Computed values

compound & space group & system & lab value & theory & remark & theoretical VBM–CBM gap [eV] \\
\hline
trigonal Li4PbSnS4 & P3m1, no. 156 & - & - & HSEsol & - & 1.41 \\
cubic ordered Cd0.75Zn0.25S & P-43m, no. 215 & - & - & DD-RSH-CAM with spin-orbit coupling & - & 2.89 \\
cubic CsAuO2 & Im-3m, no. 229 & - & - & DD-r2SCANH with spin-orbit coupling & - & 2.74 \\
tetragonal ordered LiMg0.4Cd0.6P & I-4m2, no. 119 & - & - & r2SCAN meta-GGA & - & 1.75 \\
trigonal BaB2O3F2 & P321, no. 150 & - & - & HSE06 hybrid DFT & - & 8.96 \\
Cs2AgBiF11 & P1 & - & - & r2SCAN+rVV10 & - & 1.42 \\
Zr5Al3C & P63/mcm & - & - & r2SCAN meta-GGA & - & 0.00 \\
Rb2SiF6 & P63mc & - & - & HSE06 hybrid DFT & - & 9.64 \\
trigonal Bi2Sn3I6 & P-3m1, no. 164 & - & - & HSE06 hybrid DFT & - & 0.61 \\
KAgF2 & R-3m & - & - & r2SCAN meta-GGA & - & 2.24 \\
rhombohedral LiBiTe2 & R-3m, no. 166 & - & - & HSE06 hybrid DFT & - & 1.51 \\
rhombohedral CsAg3Tl2P2 & R-3m, no. 166 & - & - & r2SCAN+rVV10 & - & 0.97 \\
L21 DyAg2In & - & - & - & DFT (PBE) & 4f levels left out & 0.00 \\
orthorhombic SrMgSi & Pnma, no. 62 & - & - & HSE06 hybrid DFT & - & 0.35 \\
tetragonal CrFeB2 & I4_1md, no. 109 & - & - & r2SCAN meta-GGA & - & 0.00 \\
KFe3O6·2H2O & P1 & - & - & r2SCAN meta-GGA & - & 0.66 \\
monoclinic Sr2PN3 & Cm, no. 8 & - & - & HSE06 hybrid DFT & - & 3.37 \\
tetragonal Tl2SeBr4 & I4/mmm, no. 139 & - & - & HSE06 hybrid DFT & - & 2.12 \\
hexagonal KZnP & P6_3/mmc, no. 194 & - & - & DD-RSH-CAM with spin-orbit coupling & - & 1.88 \\
BaLaScO4 & P21 & - & - & HSE06 hybrid DFT & - & 5.23 \\
monoclinic PmBiO3 & Cm, no. 8 & - & - & r2SCAN meta-GGA & 4f levels left out & 2.78 \\
KH4BO4 & I-4 & start: r²SCAN & - & GW (G0W0 from r2SCAN) & - & 9.04 \\
orthorhombic Ca2PN3 & Cmc2_1, no. 36 & - & - & DFT (PBE) & - & 2.35 \\
orthorhombic PbSbO2Br & Cmcm, no. 63 & - & PbSbO2Br (alloy, I4/mmm): band gap 2.67 eV (UV/Vis diffuse reflectance) & r2SCAN+rVV10 & - & 2.26 \\